Calculated properties

ordered GaTe0.5Se0.5 [#164], pressure: 2 GPa by HSE12s → calculated smallest direct gap 1.054 eV; vs measured: GaTe0.5Se0.5 (alloy, monoclinic, C2/m): band gap 1.8 eV (nanostructure, photoluminescence)
GeC [#156], pressure: 10 GPa by PET-OMat-S (machine-learned potential) → volume 12 Å³ per atom
Mg2Cd3InCu2 [#21], using the Mg2Cd3AgCu2 cell parameters by r²SCAN (remark: doubtful) → density of states within about 0.2 eV of the Fermi level 0.356 states/eV per atom
TiMoP2 [#194] by PBEsol → density of states within about 0.2 eV of the Fermi level 0.477 states/eV per atom, shear modulus (Hill average) 117.5 GPa, Young's modulus (Hill average) 291.8 GPa, elastic constant C11 268.4 GPa, elastic constant C12 105.9 GPa, elastic constant C13 152.5 GPa
C11H24Cl6Ga2Te2 [#2] by HSE06+D3 → lattice constant a 6.563 Å, lattice constant b 12.85 Å, lattice constant c 14.39 Å, density 2.110 g/cm³, mean distance to the nearest neighbour 1.349 Å; vs measured: a = 6.435, b = 13.119, c = 14.261 Å (100 K, X-ray diffraction, on the paper's own axes)
MoZn6 [#225] by PBEsol → Poisson's ratio (Hill average) 0.305, longitudinal speed of sound in a polycrystal 4.891 km/s, transverse speed of sound in a polycrystal 2.591 km/s, elastic Debye temperature 345.1 K
wurtz-stannite Ag2HgGeS4 by r²SCAN → volume 23 Å³ per atom
ordered Sn0.375Ge0.3125Si0.3125 [#156], under biaxial strain of +2% in the (0001) plane, other dimensions fixed by PET-OMat-S+D3(BJ) (machine-learned potential) → energy relative to the unstrained cell 7.488 meV/atom, mean in-plane stress, positive in tension 2.182 GPa
V4CdO10 [#38] by HSE06 (remark: doubtful) → calculated band gap 1.9 eV
Co2Ga3 [#164], [0001] axis strained uniaxially by +2% by r²SCAN → volume 13 Å³ per atom
BaCuSi [#194] by PBEsol → formation energy -0.3 eV per atom
MgInSnSb [#99], [001] axis strained uniaxially by +0.75% by r²SCAN (remark: doubtful) → density of states within about 0.2 eV of the Fermi level 0.360 states/eV per atom, mean Fermi velocity 10.07 10⁵ m/s
Sr2Pd4ZnSi3 [#115] by HSE06 → formation energy -0.8 eV per atom
TiCuAl [#74] by OFR2 (remark: doubtful: it includes the strain energy of another functional's geometry) → formation energy -0.4 eV per atom
Y2TaNbPb2 [P-4m2] by PBEsol → volume 24 Å³ per atom
YSc2InN [P4/mmm], +3% biaxial strain in the (100) plane, other dimensions held by PBEsol → density of states within about 0.2 eV of the Fermi level 0.508 states/eV per atom, energy relative to the unstrained cell 24.64 meV/atom, mean in-plane stress, positive in tension 6.643 GPa
ZrPtAu7 [#44] by HSE06 → density of states within about 0.2 eV of the Fermi level 0.341 states/eV per atom
MgZrNi4 [#216] by HSE06 → calculated band gap 0.0 eV
PbN3Br [P21/m] by MS1 → hole mass (harmonic mean over directions) 1.424 m_e, median energy of the optical transitions 5.273 eV
ZnHg3STe3 [#25] by HSE06 → calculated smallest direct gap 0.180 eV
ReFe [#51], using the MnFe cell parameters by r²SCAN → density of states within about 0.2 eV of the Fermi level 0.723 states/eV per atom, mean Fermi velocity 4.984 10⁵ m/s
Ba2IrS6 [Fm-3m] by HSE06 → volume 22 Å³ per atom
Heusler TiCo2Al by TM → volume 12 Å³ per atom
LaInSe3 [#160] by SG4 → electron effective mass 0.21 electron masses